We ran evGW@r2SCAN on KIn2ClBr2 (I4/mmm) and found that its computed smallest direct gap is 2.961 eV. We ran MN15-L on ThCr2Si2-type LaCo2P2 (I4/mmm) and found that its density of states within about 0.2 eV of the Fermi level is 0.453 states/eV per atom, its spin polarisation near the Fermi level is 8.07 % and its largest spin moment on one atom is 1.019 μB. As measured, it has an ordered moment of 0.44 μB (tetragonal ThCr2Si2-type, for Co, neutron powder diffraction). We ran DD-RSH-CAM on MgScNO (P4/mmm) (+1.2% uniaxial strain along [001]) and found that its computed band gap is 2.3 eV. We ran PBEsol+U on PtHgF6 (R-3) (remark: doubtful) and found that its hole mass (harmonic mean over directions) is 3.086 m_e. When MoSn3S7Se (P3m1) is calculated with r2SCAN+rVV10, the density of states within about 0.4 eV of the Fermi level is 0.224 states/eV per atom. We ran r2SCAN meta-GGA on Rh2AgZn3 (Cmmm) and found that its lattice constant a is 4.227 Å, its lattice constant b is 12.73 Å, its lattice constant c is 3.097 Å, its density is 10.16 g/cm³ and its mean distance to the nearest neighbour is 2.579 Å. When scheelite lutetium vanadate is calculated with HSE12s (remark: without LO-TO splitting), the highest zone-center phonon is 902 cm⁻¹. Measurements on LuVO4 (I41/a) find a highest zone-centre phonon of 830 cm⁻¹ (Raman). When CoAlGe (P4/nmm) (+2% biaxial strain in the (110) plane, other dimensions held) is calculated with PET-OMat-S (machine-learned potential), the energy relative to the unstrained cell is 10.54 meV/atom and the mean in-plane stress, positive in tension is 5.539 GPa.